GGA-PBE run on HfNb2CN2 (No. 107) finished: electronic DOS in a window of about ±0.2 eV centered on the Fermi energy = 0.304 states/eV per atom, isotropically averaged Drude plasma energy = 7.130 eV, in-plane Drude plasma frequency = 8.641 eV, orientation-averaged ρλ product = 8.274 10⁻¹⁶ Ω m², (ρλ)_ab = 5.663 10⁻¹⁶ Ω m²
r²SCAN run on LiTlIn2C2 (No. 187) finished: electronic DOS in a window of about ±0.2 eV centered on the Fermi energy = 0.246 states/eV per atom, shear modulus (VRH average) = 14.10 GPa, E_VRH = 37.45 GPa, elastic stiffness c11 = 69.46 GPa, elastic stiffness c12 = 35.49 GPa, elastic stiffness c13 = 20.32 GPa
rev-vdW-DF2 run on SnGeO2 (P4/nmm), +1.5% biaxial strain in the (001) plane, other dimensions held finished: E_strain = 3.799 meV atom⁻¹, mean in-plane normal stress in the tension-positive convention = 2.760 GPa
GGA-PBE run on RuPt2Te6 (No. 12) finished: volume = 25.4 Å³/atom
WC run on cubic germanium telluride, external pressure of 4 GPa finished: volume = 25.1 Å³/atom; vs lab value: GeTe (Fm-3m) at ambient pressure: volume 27.16 Å³/atom (diffraction)
LDA run on Ir2Au2Ga3Al3 (No. 6), uniaxial [001] strain of +1.6% finished: electronic DOS in a window of about ±0.2 eV centered on the Fermi energy = 0.217 states/eV per atom, E_strain = 2.024 meV atom⁻¹, uniaxial stress (+ tensile, − compressive) = 2.510 GPa
PET-OMat-S (machine-learned potential) run on TiGe (No. 216) (remark: doubtful: the cell is unstable against strain in DFT) finished: elastic stiffness c11 = 55.49 GPa, elastic stiffness c12 = 62.21 GPa, elastic stiffness c44 = -8.95 GPa
GGA-PBE run on Ta4C (No. 221) finished: electronic DOS in a window of about ±0.2 eV centered on the Fermi energy = 0.830 states/eV per atom, shear modulus (VRH average) = 30.87 GPa, E_VRH = 88.70 GPa, elastic stiffness c11 = 280.3 GPa, elastic stiffness c12 = 209.0 GPa, elastic stiffness c44 = 28.05 GPa
GGA-PBE run on InMn2AlSn2 (P4mm), no spin finished: a = 4.293 angstrom, c = 6.080 angstrom, mass per unit volume = 7.249 g/cm^3, mean distance to the closest neighbouring atom = 2.639 angstrom
HSE run on Ba3TiO5 (No. 140) finished: calculated band gap = 4.04 eV
GGA-PBEsol run on La2AgCuSi2 (P-6m2), -0.8% uniaxial strain along [0001] finished: a = 4.252 angstrom, c = 8.334 angstrom, mass per unit volume = 6.430 g/cm^3, mean distance to the closest neighbouring atom = 2.696 angstrom, min. Si–1NN distance = 2.455 angstrom, longest center-to-vertex distance in the Si coordination polyhedron = 2.455 angstrom
GGA-PBEsol run on Na2LiS3 (No. 38), -1% (001) biaxial strain finished: m_h* (harmonic average over directions) = 0.889 m_0, E_strain = 1.112 meV atom⁻¹, mean in-plane normal stress in the tension-positive convention = -0.729 GPa